First-principles data

Within PBEsol, PtCu4 (I4/m) is found to have a bulk modulus B of 191 GPa.

Within HLE17, CaIn2PbBr6 (R3, rhombohedral) is found to have a theoretical minimum vertical band gap of 3.825 eV.

Within r2SCAN, ZrTiCo2Cu2In2 (P-4m2, tetragonal) (+0.8% biaxial strain in the (110) plane) is found to have a lattice strain perpendicular to the (110) planes of -0.957 %.

Within MACE-MPA-0 (machine-learned potential), Gd2BiO2 (I4/mmm) is found to have a lowest zone-center optical phonon frequency (negative if imaginary) of 49.77 1/cm.

Ta2V4C3N3 (P3m1, trigonal) was studied in PBEsol (remark: without LO-TO splitting), where its ω_max(Γ) equals 747 1/cm.

Ti2Zn2Sn (Cmmm, orthorhombic) (on the lattice of Sc2Zn2Sn) was studied in PBEsol, where its room-temperature resistivity equals 87 μΩ cm.

Ta4Pt (Fmmm, orthorhombic) was studied in MACE-MPA-0 (machine-learned potential), where its volume per atom equals 18 Å3/atom.

Within HSE06, MoSi2-type Au2Al (-1% biaxial strain in the (001) plane) is found to have an electronic density of states near the Fermi level (within about 0.2 eV) of 0.203 states/eV per atom, a ⟨vF⟩ of 13.18 10⁵ m/s, an E_strained − E_unstrained of 1.879 meV atom⁻¹ and a direction-averaged in-plane stress σip (positive for tension) of -1.771 GPa.

Mg3ZnSi2O8 (R-3m, rhombohedral) was studied in HLE17, where its reciprocal of the direction-averaged inverse hole effective mass equals 1.647 m₀.

Within PBEsol, WMoCrC3 (P-6, hexagonal) is found to have a bulk modulus B of 374 GPa.

ZrTe2 (P6_3mc, hexagonal) was studied in r²SCAN+D3(BJ), where its lowest zone-center optical phonon frequency (negative if imaginary) equals 18.05 1/cm.

Co4Zn (I4/m, tetragonal) was studied in LDA (VWN), where its magnetic moment equals 1.2 μB/atom.

Mg3GeC2N6 (C2/m) was studied in HLE17, where its reciprocal of the direction-averaged inverse hole effective mass equals 1.270 m₀.

TiIrCoGe (I-4m2, tetragonal) (-1% uniaxial strain along [001]) was studied in PBEsol, where its lowest zone-center optical phonon frequency (negative if imaginary) equals 116.6 1/cm.

Within HSE06+D3(BJ), HfTiSe2Te2 (P2/m, monoclinic) (-1% uniaxial strain along [010]) (remark: without LO-TO splitting) is found to have an ω_max(Γ) of 278 1/cm.

NaLi3Zn2Ge2Se8 (P1, triclinic) was studied in r2SCAN (remark: doubtful), where its conduction-band effective mass equals 1.12 m₀.

LaAu3Ge (Cm) was studied in BEEF-vdW (remark: doubtful: it relaxed to a cell whose proportions differ from the given one's by over 8%), where its electronic density of states near the Fermi level (within about 0.2 eV) equals 0.408 states/eV per atom.

Within mBEEF, ordered AlP0.5As0.5 (Pmc2_1, orthorhombic) (+1.5% uniaxial strain along [100]) is found to have a theoretical energy gap of 2.2 eV.

Within PET-OMat-S (machine-learned potential), B7N4Sb3 (I-4m2, tetragonal) is found to have a volume per atom of 11 Å3/atom.

Ba2ZnO2Br2 (C2/m, monoclinic) was studied in HSE06, where its lowest zone-center optical phonon frequency (negative if imaginary) equals 53.27 1/cm.

Within PBEsol+SOC, ThCr2Si2-type LaCo2Si2 is found to have an electronic density of states near the Fermi level (within about 0.2 eV) of 0.780 states/eV per atom.

LaNiO3 (Imma, orthorhombic) was studied in r²SCAN+SOC, where its volume per atom equals 11 Å3/atom. Experimentally, LaNiO3 (R-3c) has a volume of 11.30 Å³/atom (diffraction).

Within PBEsol+DMFT, TiSn2Se6 (C2/m) is found to have a largest long-lived d-shell local moment in the paramagnetic state of 0.032 Bohr magnetons and a maximum instantaneous local moment of a d shell of 1.427 Bohr magnetons.

Hf3SnS8 (P2, monoclinic) was studied in MACE-MPA-0 (machine-learned potential), where its isotropic shear modulus μ (Hill approximation) equals 31.98 GPa, its E_Hill equals 83.15 GPa, its ν_VRH equals 0.300, its longitudinal sound velocity vl (polycrystalline) equals 4.420 km/s, its polycrystalline transverse sound velocity equals 2.362 km/s and its ΘD (elastic) equals 280.4 K.

Nb11Os (Immm) (at 6 GPa) was studied in HISS, where its electronic density of states near the Fermi level (within about 0.4 eV) equals 0.834 states/eV per atom.

Within AM05, La2CoNiSe6 (R-3, rhombohedral) is found to have a ΔEf of -1.0 eV per atom.

Within r2SCAN, MgTi2Ir (Fm-3m, cubic) is found to have a volume per atom of 16 Å3/atom.

Within SevenNet-0 (machine-learned potential), AgCuCdSiSe4 (I-4, tetragonal) (+2.4% uniaxial strain along [110]) (remark: without LO-TO splitting) is found to have an ω_max(Γ) of 359 1/cm.

Fe2GeS4 (I-42m, tetragonal) was studied in PET-OMat-S (machine-learned potential), where its bulk modulus B equals 34 GPa.

Within PBEsol, BaSr2ZnSi2O8 (P-3m1, trigonal) is found to have a conduction-band effective mass of 0.39 m₀.

Within PBEsol+U+SOC, GdHBr2 (P6_3/mmc, hexagonal) is found to have a reciprocal of the direction-averaged inverse hole effective mass of 0.845 m₀, a maximum site-projected spin moment of 6.834 Bohr magnetons and a largest single-atom μ_orb (magnitude) of 0.007 Bohr magnetons.

Within PBEsol, stannite Cu2HgSnSe4 (I-42m, tetragonal) is found to have a lowest zone-center optical phonon frequency (negative if imaginary) of 36.16 1/cm.